1. UGe2 (uranium digermanide) (space group Cmmm), +4.5% biaxial strain parallel to (100): r²SCAN density of states within about 0.2 eV of the Fermi energy 0.891 states/eV per atom, spin polarisation of the electronic states near the Fermi level 47.46 %, highest spin moment of any atom 2.153 μB [measured: unstrained UGe2 (orthorhombic, Cmmm): ordered moment 1.5 μB (single crystal, for U)]